Simulation summary

At the HSE06@PBE level, a nanosheet of ordered GeS₀.₅Se₀.₅ (+2% in-plane uniaxial strain perpendicular to the shortest lattice vector, other dimensions fixed) shows a computed band gap of 1.55 eV.
According to optB88-vdW, MgCdSnGeO6 [R3] (-3% biaxial strain in the (0001) plane) has a computed band gap of 1.88 eV.
In experiments on MgGeO3 (Pbca), the optical gap is 5.68 eV (polycrystal, 295 K, diffuse reflectance). According to mBJ, magnesium metagermanate (MgGeO₃) [No. 99] has a computed band gap of 3.50 eV.
According to DFT-LDA, NbMoCN [No. 156] (uniaxially strained by +3% along [11̄00], zero transverse strain) has a computed band gap of 0.00 eV.
At the AM05 level, RuCo2 [P-3m1] (on the lattice of RuIr2) shows a computed band gap of 0.00 eV.
At the HSE06@PBE level, CsLiNb₂O₆ [No. 155] shows a computed band gap of 3.39 eV.
At the GGA-PBE level, SnSi₆C₇ [No. 160] (+6.75% [0001]/[11̄00] shear strain) shows a computed band gap of 0.56 eV.
Experiment gives InSb (F-43m) a band gap of 0.17 eV (zincblende, 300 K). According to HSE06 hybrid DFT, zinc blende indium antimonide [No. 216] has a computed band gap of 0.21 eV.
At the PBE+D3(BJ) level, PbHgSSe [No. 187] shows a computed band gap of 0.00 eV.
At the GGA-PBEsol level, a nanosheet of TaWSe₄ (+2% in-plane uniaxial strain perpendicular to the shortest lattice vector, other dimensions fixed) shows a computed band gap of 0.00 eV.
At the vdW-DF-cx level, TaWNbP₃ [No. 8] shows a computed band gap of 0.00 eV.
At the GGA-PBEsol level, In7AlAs6Sb2 [Pm] shows a computed band gap of 0.00 eV.
According to GGA-PBEsol, Heusler FeCo2In [Fm-3m] (+3% biaxial strain in the (001) plane) has a computed band gap of 0.00 eV.
According to HSE06@PBE, In₂AlPAs₂ [No. 44] (+1.5% [010]/[001] shear strain) has a computed band gap of 1.25 eV.
At the HSE06 hybrid DFT level, Ga6P2As3Sb [Cm] shows a computed band gap of 1.16 eV.
At the HSE06@PBE level, a nanosheet of antimony triiodide (SbI₃) shows a computed band gap of 2.83 eV.